BiMn2O5 (Pbam): calculated and measured properties

Bulk modulus
- calculated, LDA: 177 GPa
- calculated, vdW-DF3-opt2: 152 GPa
- calculated, B3LYP: 128 GPa
- calculated, rVV10, Reuss's bound, as under hydrostatic pressure: 141 GPa
- calculated, BLYP, Reuss's bound, as under hydrostatic pressure: 112 GPa
- calculated, GGA-PBEsol: 157 GPa
- calculated, revPBE: 116 GPa
- calculated, r2SCAN+U, Reuss's bound, as under hydrostatic pressure: 137 GPa
- calculated, r²SCAN: 149 GPa
- calculated, r2SCANh, Reuss's bound, as under hydrostatic pressure: 141 GPa
- calculated, PBE0: 141 GPa
- calculated, HSE06: 140 GPa
- calculated, GGA-PBE: 134 GPa
- calculated, LDA, Reuss's bound, as under hydrostatic pressure: 171 GPa
- experiment: 138 GPa (synchrotron powder XRD in diamond anvil cell)

Curie-Weiss temperature
- calculated, r2SCAN+U: 48 K
- experiment: -236 K (Curie-Weiss fit 350 to 1200 K, magnetic susceptibility)

Band gap
- calculated, SCAN: 1.43 eV
- calculated, HSE06+D3: 2.87 eV
- calculated, LDA: 0.43 eV
- calculated, PBE0: 3.65 eV
- calculated, GGA-PBEsol: 0.71 eV
- calculated, r2SCAN+D3: 1.61 eV
- calculated, BLYP: 0.83 eV
- calculated, r2SCAN+U, corrected for spin-orbit coupling: 1.50 eV
- calculated, PBE+U: 0.32 eV
- calculated, r2SCAN, corrected for spin-orbit coupling: 1.58 eV
- calculated, r²SCAN: 1.63 eV
- calculated, HSE06: 2.79 eV
- calculated, rVV10: 0.75 eV
- calculated, r2SCAN0: 3.88 eV
- experiment: 1.2 eV (approximate value)

Density
- calculated, HSE06: 7.14 g/cm³
- calculated, r²SCAN: 7.17 g/cm³
- calculated, r2SCAN+U: 7.08 g/cm³
- experiment: 7.133 g/cm³ (pycnometry)
- experiment: 7.33 g/cm³ (pycnometry)
- experiment: 7.121 g/cm³ (X-ray density)

Volume
- calculated, GGA-PBE: 11.79 Å³/atom
- calculated, optB86b-vdW: 11.5 Å³/atom
- calculated, RPBE: 12.23 Å³/atom
- calculated, HSE06+D3: 11.32 Å³/atom
- calculated, PBE0: 11.59 Å³/atom
- calculated, r2SCAN+D4: 11.45 Å³/atom
- calculated, LDA: 10.86 Å³/atom
- calculated, r²SCAN: 11.55 Å³/atom
- calculated, r2SCAN+U, at 300 K with vibrations: 11.82 Å³/atom
- calculated, HSE06: 11.59 Å³/atom
- calculated, SCAN: 11.47 Å³/atom
- calculated, rVV10: 11.88 Å³/atom
- calculated, PBE+U: 12.18 Å³/atom
- calculated, GGA-PBEsol: 11.27 Å³/atom
- experiment: 11.59 Å³/atom (diffraction)